SevenNet-l3i5 (machine-learned potential) gives Ta4Ru2NiAl9 in #99 a V/N of 15 Å³ per atom.
SCAN+rVV10 predicts that ZrNiSn in #63 has a V/N of 19 Å³ per atom. As measured, ZrNiSn (F-43m) has a volume of 19.04 Å³/atom (diffraction).